{"compound": "Ta2AgPt5", "space_group": "P4/mmm", "method": "SevenNet-0 (machine-learned potential)", "remark": "without LO-TO splitting", "highest optical phonon frequency at Γ [1/cm]": 170}
{"compound": "ordered In0.8Ga0.2N", "space_group": "I-4", "method": "PET-OMat-S (machine-learned potential)", "remark": "without LO-TO splitting", "highest optical phonon frequency at Γ [1/cm]": 571}
{"compound": "LaLuCu2O2Se2", "space_group": "P4mm", "method": "SevenNet-0 (machine-learned potential)", "remark": "without LO-TO splitting", "highest optical phonon frequency at Γ [1/cm]": 466}
{"compound": "Ca2Fe2OS2F2", "space_group": "I4/mmm", "method": "hybrid DFT (HSE06)", "remark": "without LO-TO splitting", "highest optical phonon frequency at Γ [1/cm]": 549}
{"compound": "Na3PSe3S", "space_group": "R3m", "method": "DFT (PBEsol)", "remark": "without LO-TO splitting", "highest optical phonon frequency at Γ [1/cm]": 515}
{"compound": "Mo2IrNi", "space_group": "Pmm2", "method": "DFT (PBEsol)", "remark": "without LO-TO splitting", "highest optical phonon frequency at Γ [1/cm]": 237}
{"compound": "chalcopyrite ZnSnAs2", "system": "under uniaxial strain of -2.4% in the [001] direction", "method": "hybrid DFT (HSE06)", "remark": "without LO-TO splitting", "highest optical phonon frequency at Γ [1/cm]": 237}
{"compound": "KRbIn2As2O", "space_group": "Cm", "system": "+2.25% shear deformation between [010] and [100]", "method": "PET-MAD-S 1.6 (machine-learned potential)", "remark": "without LO-TO splitting", "highest optical phonon frequency at Γ [1/cm]": 583}
{"compound": "t-ZrO2", "system": "+4.5% shear deformation between [100] and [001]", "experimental value": "unstrained ZrO2 (tetragonal, P42/nmc): highest zone-centre phonon = 648 cm⁻¹ (powder, Raman spectroscopy)", "method": "DFT (PBEsol)", "remark": "without LO-TO splitting", "highest optical phonon frequency at Γ [1/cm]": 641}
{"compound": "LaIr2Al3", "space_group": "P6/mmm", "method": "DFT (PBEsol)", "remark": "without LO-TO splitting", "highest optical phonon frequency at Γ [1/cm]": 439}
{"compound": "Rb2NaLiTe2", "space_group": "P-4m2", "method": "SevenNet-l3i5 (machine-learned potential)", "remark": "without LO-TO splitting", "highest optical phonon frequency at Γ [1/cm]": 221}
{"compound": "GaAl2B2As5", "space_group": "R3m", "method": "PET-OMat-S (machine-learned potential)", "remark": "without LO-TO splitting", "highest optical phonon frequency at Γ [1/cm]": 653}
{"compound": "PdAuZn", "space_group": "I4mm", "system": "(001) in-plane biaxial strain of +1.5%", "method": "DFT (r2SCAN)", "remark": "without LO-TO splitting", "highest optical phonon frequency at Γ [1/cm]": 191}
{"compound": "MnTeF", "space_group": "P3m1", "system": "lattice parameters set to MnSeF values", "method": "rVV10", "remark": "without LO-TO splitting", "highest optical phonon frequency at Γ [1/cm]": 277}
{"compound": "GeSb2Se2Te2", "space_group": "R-3m", "system": "+2% biaxial strain in the (10-10) plane", "method": "DFT (PBEsol)", "remark": "without LO-TO splitting", "highest optical phonon frequency at Γ [1/cm]": 173}
{"compound": "La2FeAlO6", "space_group": "I4/m", "system": "(001) in-plane biaxial strain of -1.5%", "method": "SevenNet-0 (machine-learned potential)", "remark": "not the ground state; without LO-TO splitting", "highest optical phonon frequency at Γ [1/cm]": 684}
{"compound": "HfTe2", "space_group": "P63mc", "system": "+2% biaxial strain in the (0001) plane, other dimensions held", "method": "rVV10", "remark": "without LO-TO splitting", "highest optical phonon frequency at Γ [1/cm]": 168}
{"compound": "ordered ZnS0.5Se0.5", "space_group": "I-42d", "method": "BLYP", "remark": "doubtful: the differences between the cells may be largely numerical noise or rounding; without LO-TO splitting", "highest optical phonon frequency at Γ [1/cm]": 301}
{"compound": "ordered Zn0.5Cd0.5P2", "space_group": "Pc", "system": "+3% shear deformation between [010] and [001]", "method": "DFT (PBEsol)", "remark": "without LO-TO splitting", "highest optical phonon frequency at Γ [1/cm]": 465}
{"compound": "FeAl", "space_group": "Pm-3m", "method": "DFT (PBEsol)", "remark": "without LO-TO splitting", "highest optical phonon frequency at Γ [1/cm]": 358}
{"compound": "TaAsO5", "space_group": "P4/nmm", "method": "DFT (PBEsol)", "remark": "without LO-TO splitting", "highest optical phonon frequency at Γ [1/cm]": 985}
{"compound": "HfPdAgSn", "space_group": "F-43m", "method": "HISS", "remark": "without LO-TO splitting", "highest optical phonon frequency at Γ [1/cm]": 140}
{"compound": "CuGePS", "space_group": "R3m", "method": "hybrid DFT (HSE06)", "remark": "without LO-TO splitting", "highest optical phonon frequency at Γ [1/cm]": 426}
{"compound": "Tl2ZnGeS4", "space_group": "I-42m", "method": "DFT (PBEsol)", "remark": "without LO-TO splitting", "highest optical phonon frequency at Γ [1/cm]": 382}